DFT results

Compound & Space group & Theory & net magnetization [μB per atom] & expt. \\
\hline
Mn5NiSnGe & Amm2 & PBEsol & 1.09 & - \\
L10 NiFe & - & r2SCAN & 1.76 & Fe0.5Ni0.5 (alloy, Fm-3m): saturation moment per atom 1.69 μB (experimental value quoted from Swartzendruber et al.) \\